DFT results

| Crystal | Space group | Case | Functional | Atomic volume [Å³ per atom] | measured |
|---|---|---|---|---|---|
| B1 yttrium monoselenide | - | P = 3 GPa | LDA | 21.7 | YSe (Fm-3m) at ambient pressure: volume = 23.19 Å³/atom (diffraction) |
| GaAlSe2 | P-6m2 | - | vdW-DF-C09 | 24.6 | - |
| Ti2Ni5 | R-3m | - | MACE-MPA-0 (machine-learned potential) | 12.3 | - |
| fergusonite lanthanum niobate | - | - | r2SCAN | 14.0 | volume = 13.85 Å³/atom (diffraction) |
| calcium ferrite-type NaTi2O4 | - | - | vdW-DF2 | 11.1 | volume = 10.51 Å³/atom (diffraction) |
| Hf2CrMn | Fm-3m | - | PBEsol | 15.9 | - |
| Hf2ZrCr3N6 | P-62m | - | TPSS | 10.1 | - |
| SrAg2SnS3Se | P1 | -1.5% [010] uniaxial strain | HSE06 | 25.0 | - |
| GeSiCSn | I212121 | +2% uniaxial strain along [010] | HSE06 | 17.9 | - |
| TaNb | P4/nmm | - | PET-OMat-S (machine-learned potential) | 18.3 | - |
| Sn5S2SeTe2 | R-3m | - | PBEsol | 27.0 | - |
| Ru5Co3PtNi | P4mm | - | MACE-MPA-0 (machine-learned potential) | 12.9 | - |